Task: estimate the MACE-MPA-0 (machine-learned potential) result for monoclinic Hf1 O6 Sr2 Zr1 (C2/m, no. 12).
Answer: compression modulus 154 GPa

Q: What does LDA give for CaC2-II (C2/c)?
A: The energy difference ΔE with respect to the I4/mmm phase is -5.93 meV atom⁻¹.

Task: estimate the PBEsol result for CuBO2 (P21/c).
Answer: calculated density 3.978 g/cm3, average distance from each atom to its closest neighbor 1.490 Å, a-axis length 6.476 Å, unit-cell edge length b 4.569 Å, c 6.202 Å and lattice angle β of the conventional cell 104.6 degrees

Task: estimate the PBE result for Mn4ZnO8 (C2/m).
Answer: a-axis length 10.00 Å, unit-cell edge length b 5.854 Å, c 6.042 Å, calculated density 4.648 g/cm3, average distance from each atom to its closest neighbor 1.945 Å and lattice angle β of the conventional cell 123.4 degrees

Task: estimate the PET-MAD-S 1.6 (machine-learned potential) result for trigonal Ge2 Sn1 Te3 (P3m1, no. 156).
Answer: ΔEf -0.11 eV/atom

Q: What does PBE+D3(BJ) give for trigonal Cd1 Mg2 O4 Zn1 (P3m1, no. 156) (P3m1 order with 30% unlike pairs)?
A: The calculated energy gap is 0.80 eV.

Q: What does PBE give for InGa3O6 (R3) (+1.2% uniaxial strain along [0001])?
A: The a-axis length is 5.176 Å, the c is 14.05 Å, the calculated density is 6.419 g/cm3, the average distance from each atom to its closest neighbor is 1.977 Å, the shortest center-to-vertex distance in the In coordination polyhedron is 2.115 Å and the maximum first-shell bond length around indium is 2.288 Å.

Task: estimate the rev-vdW-DF2 result for rhombohedral C3 Si3 Sn2 Ti2 (R3m, no. 160).
Answer: ΔEf 0.25 eV/atom

Q: What does PBEsol give for tetragonal lithium iron dioxide (I4_1/amd, no. 141)?
A: The magnetic moment is 0.00 μB per atom.

Task: estimate the AM05 result for tetragonal Nb2 Se5 (I4/mmm, no. 139).
Answer: density of states within about 0.2 eV of the Fermi energy 0.522 states/eV per atom

Q: What does PBE+U give for orthorhombic Cr4 Mn1 O8 Sr1 (Imm2, no. 44)?
A: The magnetic moment is 1.21 μB per atom.

Task: estimate the LDA result for orthorhombic Ba2 O6 Ti1 Zr1 (Amm2, no. 38).
Answer: electron effective mass m* 0.62 m_0

Q: What does PET-OMAD-S (machine-learned potential) give for tetragonal Ga1 In1 P2 (P-4m2, no. 115) (on the lattice of InGaAs2)?
A: The elastic stiffness constant C44 is 39.59 GPa, the Poisson's ratio (Voigt–Reuss–Hill average) is 0.184, the longitudinal sound speed in the polycrystalline material is 4.603 km s⁻¹, the polycrystalline transverse sound velocity is 2.863 km s⁻¹ and the Debye temperature from elastic constants is 319.5 K.

Task: estimate the PBE result for a 2D sheet of Nb1 Pd1 S6 Ta1.
Answer: density of states within about 0.2 eV of the Fermi energy 0.164 states/eV per atom

Q: What does LDA give for monoclinic In1 N2 Sc1 (C2/m, no. 12) (+2.25% biaxial strain in the (001) plane)?
A: The calculated energy gap is 1.69 eV.

Task: estimate the HSE03 result for tetragonal Hg3 S2 Te1 (I-4m2, no. 119) (on the lattice of Cd3S2Te).
Answer: calculated energy gap 0.00 eV

Q: What does PBE give for CuAl2-type CuIn2 (I4/mcm)?
A: The calculated density is 7.933 g/cm3, the average distance from each atom to its closest neighbor is 2.817 Å, the a-axis length is 6.690 Å, the c is 5.484 Å and the average of the 10 shortest interatomic distances from the Cu site is 2.832 Å.

Q: What does PW91 give for MnPtNi2 (Pmm2) (-2.4% biaxial strain in the (010) plane)?
A: The density of states within about 0.2 eV of the Fermi energy is 0.981 states/eV per atom, the spin polarization near the Fermi level is 4.29 % and the maximum spin magnetic moment on a single atom is 3.321 Bohr magnetons.

Task: estimate the r2SCAN result for orthorhombic Co1 Mg1 Mn4 O8 (F222, no. 22).
Answer: magnetic moment 0.21 μB per atom

In experiments on CeO2 (Fm-3m), the volume is 13.18 Å³/atom (298 K, diffraction).
Q: What does PBE+D3(BJ) give for CeO2 (P42/mnm)?
A: The volume is 15.9 A^3/atom.

Task: estimate the PET-OMat-S (machine-learned potential) result for PtNi2 (I4/mmm).
Answer: lowest ω_opt(Γ) (< 0 if imaginary) 133.5 cm⁻¹

Experiment gives FeSe2 (Pnnm) a band gap of 0.9 eV.
Q: What does r2SCAN give for orthorhombic iron diselenide?
A: The calculated energy gap is 0.77 eV.

Q: What does MACE-MPA-0 (machine-learned potential) give for CoNi3SiV3 (Pm)?
A: The Voigt–Reuss–Hill shear modulus is 46.99 GPa, the Hill-averaged Young's modulus is 130.1 GPa, the Poisson's ratio (Voigt–Reuss–Hill average) is 0.384, the longitudinal sound speed in the polycrystalline material is 5.799 km s⁻¹, the polycrystalline transverse sound velocity is 2.514 km s⁻¹ and the Debye temperature from elastic constants is 373.3 K.

Task: estimate the PBE+D3(BJ) result for In5GaSbBi5 (Pmm2).
Answer: volume 28.5 A^3/atom